- Li2ClBr in P3m1: GGA-PBE (remark: doubtful: it includes the strain energy of another functional's geometry) formation energy -1.75 eV/atom
- MoSeTe in Cm: PBE+D3(BJ) formation energy -0.46 eV/atom
- L11 PtPd(11-20), 9.6 Å thick film: GGA-PBEsol surface energy 2.19 J/m2
- cubic zirconium oxysulfide, N-for-O substitution, 1-in-8 replacement: SevenNet-0 (machine-learned potential) substitution energy 3.73 eV
- bismuth sodium titanate (NaBiTi₂O₆) in R3: LDA calculated widest gap near the Fermi level 2.664 eV, calculated gap between filled and empty levels 2.664 eV; vs experiment: Bi0.5Na0.5TiO3 (rhombohedral perovskite, R3c): band gap 3.3 eV
- PdPb₂Sn₂(100) in P2/c, 18.1 Å thick film: GGA-PBE work function 3.85 eV
- ordered Al₀.₇₅In₀.₂₅N in Pm-3m: GGA-PBE energy of mixing from AlN and InN in the Fm-3m structure 264.6 meV/atom
- Ge₇C in P3m1: GGA-PBEsol bulk modulus 80 GPa
- CoNiIrSi₆ in Imm2: r²SCAN formation energy -0.46 eV/atom
- lautite (CuAsS) in Pnma, (100) surface, 17.1 Å film: GGA-PBE electron affinity 4.26 eV
- SrLaBi(100) in I4/mmm, 7.3 Å thick film: GGA-PBE density of states within about 0.2 eV of the Fermi level 1.170 states/eV per atom
- CaB6 in Pm-3m, (110) surface, 8.8 Å film: LDA work function 5.37 eV; vs experiment: CaB6 (Pm-3m): work function 2.86 eV (thermionic emitter)